Calculated properties

Measurements on SnO2 (rutile, P42/mnm) find an ionisation energy of 8.5 eV. With DFT-HSE06, we obtain for the (001) surface of SnO2 (space group Pnma) (16.9 Å film) an ionization energy of 9.24 eV.

Calculations on S substituting for Se (site 2 of 4) in a sheet of WMo2Se4Te2 (1 in 12) with DFT-HSE06 (remark: doubtful) yield an electron affinity of 4.03 eV.

In the lab, undoped Ba5Nb4O15 (layered perovskite, P-3m1) shows a band gap of 3.85 eV. With DFT-HSE06, we obtain for Ga substituting for Nb (3-fold site) in Ba5Nb4O15 (space group P-3m1) (1 in 4) (remark: doubtful) a computed widest gap near the Fermi level of 1.429 eV.

Measurements on ZrO2 (phase not stated) find an electron affinity of 2.5 eV. Calculations on monoclinic zirconium oxide (110) (7.3 Å thin film) with r2SCAN+D3(BJ)-ATM yield an electron affinity of 1.96 eV.

Calculations on a neutral As vacancy (site 3 of 3) in As3Ga2In4Sb3 (space group Pm, #6) (simulation box of 24 atoms) with DFT-PBEsol yield a density of states within about 0.4 eV of the Fermi level of 0.184 states/eV per atom.

Calculations on the (110) surface of CoPd2 (space group Immm) (10.9 Å film) with rMS-RPBEl yield a work function of 4.69 eV.

With r2SCAN+rVV10, we obtain for Cd2Cs2Po2S (010) (space group C2/m, #12) (4.7 Å thin film) an ionization energy of 4.72 eV.

Calculations on ordered PdIn0.5Ga0.5 (11-20) (space group P63/mmc, #194) (8.3 Å thin film) with DFT-HSE06 (remark: doubtful: it includes the strain energy of another functional's geometry) yield a surface energy of 1.19 J/m2.

With DFT-r2SCAN, we obtain for Ba3NiRu2Ir3Sb2As4 (space group P1) a density of states within about 0.4 eV of the Fermi level of 0.549 states/eV per atom and an energy of mixing from Ba3NiRu2Ir3As6 and Ba3NiRu2Ir3Sb6 in the F222 structure of 12.73 meV/atom.

Calculations on O substituting for C (site 4 of 6) in Ti2Ta2AlC3 (space group P3m1) (16.7% O) with WC yield a density of states within about 0.4 eV of the Fermi level of 0.354 states/eV per atom.

With SevenNet-l3i5 (machine-learned potential), we obtain for Co2LaRu (space group R3m, #160) a lowest optical phonon at the zone centre (negative if imaginary) of 45.33 cm⁻¹.

Calculations on YZrP2 (space group R-3m) with r2SCAN+D3(BJ) yield a volume of 20.1 Å³/atom.

Calculations on BiSbSnZn (11-20) (space group R3m, #160) (4.5 Å thin film) with DFT-PBEsol yield a surface energy of 0.38 J/m2.

With HISS, we obtain for the (010) surface of Au8CuGe2 (space group C2/m) (10.6 Å film) a work function of 4.91 eV.

Calculations on an Au dopant on a Zn site in CFe3Zn (space group Pm-3m, #221) (1-in-8 replacement) with AM05 (remark: doubtful: it includes the strain energy of another functional's geometry) yield a substitution energy of 0.69 eV.

As measured, BaSiF6 (R-3m) has a volume of 13.08 Å³/atom (diffraction). Calculations on barium silicofluoride (BaSiF6) (space group Fm-3m, #225) with rev-vdW-DF2 yield a volume of 20.4 Å³/atom.

With DFT-PBEsol, we obtain for FeNi4Pd (100) (space group C2/m, #12) (7.5 Å thin film) a mean distance to the nearest neighbour of 2.415 Å, a distance between the film's outermost nuclei of 6.096 Å and a shortest distance between two atoms of 2.357 Å.

Calculations on CrRu2 (001) (space group C2/m, #12) (18.1 Å thin film) with BEEF-vdW yield a computed band gap of 0.00 eV.

Calculations on Nb5Ta2 (space group R-3m, #166) with vdW-DF3-opt2 yield a volume of 17.8 Å³/atom.

With DFT-PBEsol, we obtain for Ca2GeNi2 (010) (space group C2/c, #15) (11.0 Å thin film) a work function of 3.28 eV.

Calculations on Al4Ga4N7O (space group Cm, #8) (near configuration) with DFT-HSE06 (remark: doubtful: it includes the strain energy of another functional's geometry) yield an interaction energy of the pair (negative for attraction) of 0.273 eV.

With DFT-PBEsol, we obtain for a neutral Ti vacancy (site 2 of 3) in Al2C3Ta2Ti3 (space group R3m, #160) (40-atom simulation cell, with respect to the elemental phases) a formation energy of 5.10 eV.

With DFT-r2SCAN, we obtain for InPd2 (space group Pnma, #62) a density of states within about 0.4 eV of the Fermi level of 0.366 states/eV per atom.

With DFT-r2SCAN, we obtain for a neutral La-on-Zn antisite (site 1 of 2) in La4Zn3Bi8 (space group Fmm2) (30-atom cell, from the pure elements) (remark: doubtful) a formation energy of 0.53 eV.